| Formula | Space group | System | Functional | Remark | Atomic volume [Å³ per atom] | observed |
|---|---|---|---|---|---|---|
| tetragonal K2TeI4 | I4/mmm | - | rSCAN | - | 45.2 | - |
| tetragonal Ti2TaNbN4 | I4/mmm | - | HSE06 hybrid DFT | - | 10.0 | - |
| PbBeZn2S4 | P3m1 | - | HSE06 hybrid DFT | - | 21.4 | - |
| rhombohedral ordered W0.5Mo0.5 | R3 | - | PET-MAD-S 1.6 (machine-learned potential) | - | 16.0 | - |
| rhombohedral VAl | R-3m | - | r2SCAN meta-GGA | - | 14.4 | - |
| orthorhombic Ni2PdO4 | Cmmm | - | r2SCAN meta-GGA | not the ground state | 10.7 | - |
| rhombohedral Ge3Sn6C | R3m | 3 GPa | HSEsol | - | 25.4 | - |
| tetragonal aluminum phosphide (AlP) | P42/mnm | (100) in-plane biaxial strain of +1.5% | r2SCAN meta-GGA | - | 21.8 | - |
| triclinic AuO2F6 | P-1 | - | r2SCAN+D3(BJ) | - | 13.1 | volume 13.27 Å³/atom (diffraction) |
| PtPbAsO6 | P312 | - | HSE06 hybrid DFT | - | 12.3 | - |
| tetragonal Ni2CuIn4 | I4/mmm | - | r2SCAN meta-GGA | - | 17.4 | - |
| Mg4P6N12S | I-43m | - | MS1 | - | 12.4 | volume 12.37 Å³/atom (diffraction) |
| cubic TiNiPtAl | F-43m | 8 GPa | r2SCAN meta-GGA | - | 13.4 | - |
| monoclinic Y4Sc2C3 | C2/m | - | PET-MAD-S 1.6 (machine-learned potential) | - | 21.7 | - |
| BaZnCu | P-6m2 | - | r2SCAN+D3(BJ)-ATM | - | 25.8 | - |
| orthorhombic SrYCuS3 | Cmcm | - | DFT-LDA | - | 20.3 | - |
| cubic WIr7 | Fm-3m | - | HSEsol | - | 13.9 | - |
| tetragonal Ca4BiTe2Br | I4/mmm | - | GAM | - | 34.5 | - |
| orthorhombic YScIn2N4 | Pmm2 | under uniaxial strain of -2% in the [001] direction | r2SCAN meta-GGA | - | 12.7 | - |
| orthorhombic CaLaSi2 | Amm2 | - | SCAN | - | 24.6 | - |
| trigonal ordered Hf0.5Zr1.5In | P-3m1 | - | optB88-vdW | - | 22.3 | - |
| delta′-niobium nitride | - | - | r2SCAN meta-GGA | - | 10.7 | volume 10.55 Å³/atom (diffraction) |
| La4S2TeSeH4 | C2/m | +1.6% biaxial strain in the (001) plane | mBEEF | - | 20.2 | - |
| tetragonal InSn | P4/mmm | 4 GPa | DFT (PBEsol) | - | 24.4 | - |
| cubic BaMg3Te4 | Pm-3m | - | r2SCAN meta-GGA | - | 32.0 | - |
| tetragonal lead(IV) chloride (PbCl4) | I-42m | 1.5 GPa | HSE06+D3 | - | 29.0 | PbCl4 (C2/c) at ambient pressure: volume 30.40 Å³/atom (150 K, diffraction) |
| tetragonal Y8Si5C | I-4 | (001) in-plane biaxial strain of -1.2% | r2SCAN+SOC | - | 22.9 | - |
| monoclinic aluminium phosphate (AlPO4) | P21 | (001) in-plane biaxial strain of +1.2% | DFT-LDA | - | 14.6 | unstrained AlPO4 (P3221): volume 12.88 Å³/atom (298 K, diffraction) |
| monoclinic calcium metavanadate (CaV2O6) | C2/m | - | r2SCAN meta-GGA | - | 14.2 | - |
| tetragonal YZn2Ge | P4/mmm | (001) in-plane biaxial strain of +0.8% | DFT-LDA | - | 17.5 | - |
| monoclinic CaZrP2O8 | C2/m | - | r2SCAN+D3(BJ) | - | 12.9 | - |
| double perovskite Ba2ScNbO6 | Fm-3m | - | DFT (PBEsol) | - | 13.7 | - |